Calculated properties

Ga2AlInO6 (Cm) was studied in AM05, where its atomic volume equals 11.4 A^3/atom. Bi2SeS2 (Pm) was studied in PET-OMat-S+D3(BJ) (machine-learned potential), where its atomic volume equals 26.5 A^3/atom. Within r2SCAN, rock salt rubidium hydride (#225) is found to have an atomic volume of 27.0 A^3/atom. Measurements on it find a volume of 27.50 Å³/atom (diffraction). Within rigid-ion Morse (force field), ScAlO3 perovskite (Pnma) is found to have an atomic volume of 9.5 A^3/atom. Experimentally, it has a volume of 9.30 Å³/atom (293 K, diffraction). Within SevenNet-l3i5 (machine-learned potential), AuSn2Sb2 (Aea2) is found to have an atomic volume of 26.5 A^3/atom. cubic Ca3MgF8 (#221) was studied in revPBE, where its atomic volume equals 13.6 A^3/atom. Within PET-MAD-S 1.6 (machine-learned potential), monoclinic Ru2CSi (#4) is found to have an atomic volume of 12.0 A^3/atom. rhombohedral Ti2NO (#166) was studied in PBEsol, where its atomic volume equals 9.5 A^3/atom.